Computed values

Compound; Symmetry; System; Functional; Remark; Result; experimental value
triclinic CuMg₈Hg₂MoTe₁₂; P1; -; r2SCAN+rVV10; -; ΔH_f -0.62 eV per atom; -
tetragonal Mn₁₀Si₉BN₂₀; I4̄; -; DFT-r2SCAN; -; "max. atomic moment 3.73 Bohr magnetons; magnetization 0.00 T; magnitude of the spin polarization at the Fermi level 3 %; min(E_non-FM) − E_FM -349 meV per magnetic atom"; -
LiBa2Sr4CuZnSc4O10Te4; C222; -; DFT-r2SCAN; -; ΔH_f -2.75 eV per atom; -
monoclinic HfTi₂O₆; C2/m; -; DFT-r2SCAN; -; cell volume per atom 12.3 Å³ per atom; -
Be4TeS3; Pmc21; -; DFT-HSE06; -; net magnetic moment μ 0.00 μB per atom; -
LiCa3YMg3SeS7; R3m; -; DFT-r2SCAN; -; "E_b (hydrogenic donor) 41.5 meV; effective donor Bohr radius a_D 11.8 Å"; -
Li2ScO2F; Pmmn; -; DFT-HSE06; -; calculated minimum vertical gap between the valence and conduction bands 6.19 eV; -
(1 0 2) tetragonal LiBe₂GaSe₄ surface; I4̄; -; DFT-r2SCAN; -; E_surf 0.48 J m-2; -
orthorhombic Zr₃Nb₂MnGe₃; Pmmn; -; DFT-r2SCAN; -; ΔH_f -0.70 eV per atom; -
Sc8InSe6S6; C2/m; -; DFT-r2SCAN; -; "Wulff-averaged surface energy 0.20 J m-2; dominant facet family's share of the equilibrium crystal shape (ECS) area 75 %; flatness of the equilibrium crystal shape 6.18; elongation of the equilibrium crystal shape 1; 5 nm particle formation energy -1.879 eV per atom"; -
(0001) trigonal Zn₈Ti₁₂N₉ surface; P3̄; -; DFT-r2SCAN; -; work function 4.25 eV; -
rhombohedral InPa₃O₈; R3̄m; -; r2SCAN+rVV10; -; "G-modulus 45 GPa; Young's modulus (Y) 118 GPa"; -
tetragonal ZrTe₄; P4/mcc; -; r2SCAN+rVV10; -; energy cost of the most favourable interchange of two atoms of different species 3.76 eV; -
(1 0 0) orthorhombic Lu₂Zn₄HfO₄S₅ surface; C222; -; DFT-r2SCAN; may be polar; E_surf 2.08 J m-2; -
NdInO3; Pnma; -; DFT-HSE06; 4f levels left out; "calculated minimum vertical gap between the valence and conduction bands 4.26 eV; calculated E_g^SOC 4.25 eV"; optical gap 4.13 eV (powder, diffuse reflectance)
(112̄6) rhombohedral MgHfO₃ surface; R3c; -; DFT-r2SCAN; -; E_surf 1.89 J m-2; -
(0001) trigonal Hf₆C₂N₅ surface; P3̄m1; -; DFT-r2SCAN; -; E_surf 0.33 J m-2; -
cubic Y₂Ac₃Al₃O₁₂; Ia3̄d; -; DFT-r2SCAN; -; "G-modulus 69 GPa; Young's modulus (Y) 178 GPa"; -
hexagonal Be₄MoN₄; P6₃mc; -; DFT-HSE06; -; "calculated minimum vertical gap between the valence and conduction bands 2.42 eV; calculated E_g^SOC 2.15 eV"; -
(0 1 1) orthorhombic Cs₂AgCrTe₄ surface; Fddd; -; r2SCAN+rVV10; -; E_surf 0.21 J m-2; -
(1 1 0) tetragonal La₂OsC surface; P4/mbm; -; DFT-r2SCAN; -; work function 2.27 eV; -
hexagonal Th₅Si₄; P6/mmm; -; DFT-r2SCAN; -; "G-modulus 60 GPa; Young's modulus (Y) 148 GPa"; -
Cu2O3; Fdd2; -; r2SCAN+U+rVV10; -; ρ_calc 6.00 g/cm³; -
Hf6Ta3Sn4C6; R-3m; -; DFT-r2SCAN; -; "ρ_calc 12.07 g/cm³; formation energy with respect to competing phases 72 meV atom⁻¹; atomisation energy per atom 7.07 eV per atom; DOS at the Fermi level 0.30 per eV per atom"; -
rhombohedral Li₂PbTeO₆; R3; -; r2SCAN+rVV10; -; ΔH_f -1.49 eV per atom; -
LiB22N22; P-1; -; r2SCAN+rVV10; -; cell volume per atom 8.8 Å³ per atom; -
orthorhombic Nb₃Pd₇Te₂; Immm; -; DFT-PBEsol; -; ΔH_f -0.39 eV per atom; -
(1 3 0) orthorhombic Ta₁₅C₁₃ surface; Immm; -; DFT-r2SCAN; -; E_surf 1.79 J m-2; -
rhombohedral Ba₁₆OTe₁₅; R3m; -; r2SCAN+rVV10; -; cell volume per atom 42.7 Å³ per atom; -
trigonal ordered Rb₀.₂₅K₀.₇₅CuTe; P3̄m1; -; DFT-r2SCAN; -; "ρ_calc 4.59 g/cm³; formation energy with respect to competing phases 3 meV atom⁻¹; atomisation energy per atom 3.03 eV per atom"; -
monoclinic SnAs₂O₇; P2₁; -; DFT-r2SCAN; -; "ρ_calc 4.26 g/cm³; formation energy with respect to competing phases 9 meV atom⁻¹; atomisation energy per atom 4.34 eV per atom"; -
GdRh3; R-3m; (01-18) surface; DFT-r2SCAN; -; work function 4.02 eV; -